Calculated properties

1. cubic GaAs, sheared by +1.5% between the [110] and [001] axes: Tersoff (force field) (remark: without LO-TO splitting) highest zone-center phonon 350 cm⁻¹; vs expt.: unstrained GaAs (F-43m): highest zone-centre phonon 269.1 cm⁻¹ (polycrystal, 295 K, micro-Raman)
2. ordered Sn0.3Si0.7 (space group I-4m2, No. 119), under 1 GPa: LAK theoretical band gap 0.00 eV
3. As1 Ga1 In5 P5 (space group P3m1, No. 156), biaxially strained by -2% in the (11-20) plane: GGA-PBEsol energy relative to the unstrained cell 8.246 meV/atom, mean in-plane stress, positive in tension -2.671 GPa
4. ordered Ba0.5Ca0.5As6 (space group Pm, No. 6): TPSS density of states within about 0.4 eV of the Fermi level 0.323 states/eV per atom
5. L12-ordered Fe3Pt, biaxially strained by +3% in the (111) plane: r2SCAN meta-GGA volume 13.3 Å³ per atom; vs expt.: unstrained Fe3Pt (Pm-3m): volume 12.97 Å³/atom (diffraction)
6. Al1 Mo1 Ni2 (space group P4/mmm, No. 123), sheared by +1.5% between the [110] and [001] axes: WC density of states within about 0.2 eV of the Fermi level 0.778 states/eV per atom, mean Fermi velocity 3.803 10⁵ m/s
7. chalcopyrite CuAlTe2, biaxially strained by -1.6% in the (001) plane: GGA-PBEsol lowest optical phonon at the zone centre (negative if imaginary) 56.29 cm⁻¹
8. Ba1 Cu1 In1 Zn1 (space group R3m, No. 160): r2SCAN meta-GGA density of states within about 0.2 eV of the Fermi level 0.678 states/eV per atom, mean Fermi velocity 4.333 10⁵ m/s
9. In7P6Sb (space group R3m), +4.5% shear strain between [1-100] and [11-20]: PBE0+SOC energy relative to the unstrained cell 6.700 meV/atom, shear stress 1.750 GPa
10. In1 K1 S2 (space group R3m, No. 160): PET-OMAD-S (machine-learned potential) volume 23.5 Å³ per atom; vs expt.: In1 K1 S2 (C2/c): volume 27.91 Å³/atom (diffraction)
11. As2S2Te (space group R3m): r2SCAN+rVV10 formation energy -0.09 eV per atom
12. ordered Ga0.5Al0.5N (space group C2/m, No. 12): r2SCAN meta-GGA volume 10.4 Å³ per atom